Simulation summary

r2SCAN meta-GGA predicts that Tl2Sc2Te3Se (R-3m, rhombohedral) has a mass density of 6.52 g/cm³, a formation energy with respect to competing phases of 25 meV atom⁻¹ and an atomisation energy per atom of 3.85 eV/atom.
r2SCAN meta-GGA gives ScHfTa2Nb2O3N7 (Cm, monoclinic) a magnetic moment per atom of 0.00 μB per atom.
HSE06 hybrid DFT predicts that Tl2AlHf(AsO4)3 (P213) has a theoretical band-gap energy of 5.30 eV.
r2SCAN meta-GGA gives a (112) slab of Ca4Gd4Ti4Ta3NbO28 (P2/m, monoclinic) a surface energy per unit area of 1.43 J m-2.
r2SCAN meta-GGA gives tetragonal As2O5 a magnetic moment per atom of 0.00 μB per atom.
r2SCAN+rVV10 gives rock-salt MgSe (Fm-3m, cubic) a mass density of 4.23 g/cm³, a formation energy with respect to competing phases of -719 meV atom⁻¹ and an atomisation energy per atom of 3.73 eV/atom. When MgSe (Fm-3m) is measured, the density is 4.21 g/cm³ (rock salt). When MgSe (phase not stated) is measured, the cohesive energy is 662 kJ/mol (heats of formation).
r2SCAN meta-GGA gives NaSrCa2Nb4O12 (Pm) a magnetic moment per atom of 0.00 μB per atom.
HSE06 hybrid DFT gives tetragonal Zn3P2 a volume per atom of 18.7 A^3/atom. When it is measured, the volume is 18.59 Å³/atom (diffraction).
r2SCAN+rVV10 gives HgIn4Te3 (P2/c, monoclinic) a shear modulus G of 12 GPa and a Young's modulus of 34 GPa.
r2SCAN with the coupling to phonons predicts that NbOsSn (F-43m, cubic) has a linear specific heat coefficient at the r2SCAN level of 18.20 mJ/(mol K²).
r2SCAN+U gives Ni3B7O13I (R3c, rhombohedral) (temperature: 300) a r2SCAN+U BTE 4ph share of heat-carrying phonon scattering at T = 300 K of 5.2 % and a Λ50 (r2SCAN+U phonon BTE, 300 K) of 55.9 nm.
r2SCAN+rVV10 gives a (120) slab of ordered In0.5Al0.5N (Pna2_1, orthorhombic) a surface energy per unit area of 2.08 J m-2.
r2SCAN, at 300 K with vibrations gives Mg2SiO4 (R-3, rhombohedral) a mean atomic volume at T = 300 K (r²SCAN, lattice vibrations included) of 12.53 A^3/atom. In experiments on Mg2SiO4 (Pnma), the volume is 10.37 Å³/atom (295 K, diffraction).
HSE06 hybrid DFT gives fresnoite (Ba2TiSi2O8) a theoretical band-gap energy of 5.85 eV.
r2SCAN meta-GGA gives Nd4NiSi3O13 (P6_3, hexagonal) (temperature: 300) a four-phonon contribution to the total scattering rate of heat-carrying phonons at 300 K (BTE, r2SCAN) of 16.0 % and a MFP below which phonons contribute 50% of κ_lat at 300 K (r²SCAN, BTE) of 5.6 nm.
r2SCAN meta-GGA predicts that Mg2Mo3O8 (R3m, rhombohedral) has a theoretical band-gap energy of 1.65 eV.